compound  symmetry  case  functional  volume [Å³ per atom]  lab value
Y2Se3 (yttrium selenide)  C2/m, No. 12  ε_biax = +3% in the (001) plane  DFT-r2SCAN  30.0  -
Au2TiAl  Fm-3m  -  PET-OMat-S (machine-learned potential)  16.8  -
L12 Rh3Zr  -  ε_biax = +1.2% in the (111) plane  DFT-PBEsol  15.1  unstrained Rh3Zr (Pm-3m): volume = 14.68 Å³/atom (diffraction)
ordered Sn0.25Si0.125Ge0.625  Cm, No. 8  ε_biax = +1% in the (001) plane  DFT-r2SCAN  25.6  -
intermetallic BaMg  Pmma, No. 51  -  PET-OMAD-S (machine-learned potential)  39.2  -
intermetallic Nb2MoZn  P4/mmm, No. 123  -  r²SCAN+rVV10  16.3  -
ZnCd3Se3Te  P3m1, No. 156  -  DFT (LDA)  27.3  -
RbScO2 (rubidium scandium oxide)  P4/nmm, No. 129  under an applied pressure of 3 GPa  SevenNet-0 (machine-learned potential)  17.2  RbScO2 (P63/mmc) at ambient pressure: volume = 14.63 Å³/atom (diffraction)
Rb3ClBr2  Immm, No. 71  -  DFT-r2SCAN  39.7  -
Mn2ReFeB4  Pm  -  BEEF-vdW  8.8  -
delta′-NbN  -  ε_biax = +1% in the (11-20) plane  DFT-PBEsol  10.6  unstrained NbN (P63/mmc): volume = 10.55 Å³/atom (diffraction)
K3GeSe3  C2/m, No. 12  -  DFT-PBEsol  30.8  -
intermetallic Hf2ZnAl3  R-3m, No. 166  -  HISS  16.9  -
AlIn3N3P  Cm, No. 8  -  PET-OMat-S (machine-learned potential)  16.7  -
ordered Mo0.25W0.75  Immm, No. 71  ε_biax = +2% in the (010) plane  SCAN+rVV10  15.9  -
intermetallic MgScPtRh  F-43m, No. 216  -  r²SCAN-L  16.2  -